In experiments on Sc (Fm-3m), the volume is 23.41 Å³/atom (diffraction).
Q: What does r2SCAN meta-GGA give for cubic Sc (Fm3̄m, cubic)?
A: The average volume per atom is 25.2 Å3/atom.

Q: What does vdW-DF-C09 give for cubic Ba₂SnTiO₆ (Fm3̄m, cubic)?
A: The average volume per atom is 13.4 Å3/atom.

Task: estimate the PBE+D3(BJ) result for tetragonal KLiH₂S₂ (P4̄m2, tetragonal) (under 8 GPa).
Answer: average volume per atom 14.5 Å3/atom

Q: What does DFT (PBEsol) give for GaAl4As5 (R3m) (+0.5% biaxial strain in the (11-20) plane)?
A: The average volume per atom is 23.0 Å3/atom.